Within r²SCAN, TlZrS2F (space group P21/m, no. 11) is found to have an average volume per atom of 24.0 Å³/atom.
LuIrGe (space group Pnma, no. 62) was studied in r²SCAN, where its average volume per atom equals 17.8 Å³/atom. In experiments on it, the volume is 17.65 Å³/atom (diffraction).
Within r2SCAN+rVV10, Yb3Cu3(TeO3)4Cl6 (space group P2/c) is found to have an average volume per atom of 16.5 Å³/atom.
NpS2 (space group Fm-3m) was studied in r²SCAN, where its average volume per atom equals 22.8 Å³/atom.
Rb3ErY2Se6 (space group C2/m, no. 12) was studied in r2SCAN+rVV10, where its average volume per atom equals 29.9 Å³/atom.
Within r2SCAN+rVV10, Li2LaSbSe4 (space group Imma, no. 74) is found to have an average volume per atom of 24.4 Å³/atom.
Within r2SCAN+rVV10, GePSe (space group Pnna, no. 52) is found to have an average volume per atom of 24.4 Å³/atom.
Within r²SCAN, Ca3Mg4Pd4 (space group Immm, no. 71) is found to have an average volume per atom of 21.7 Å³/atom.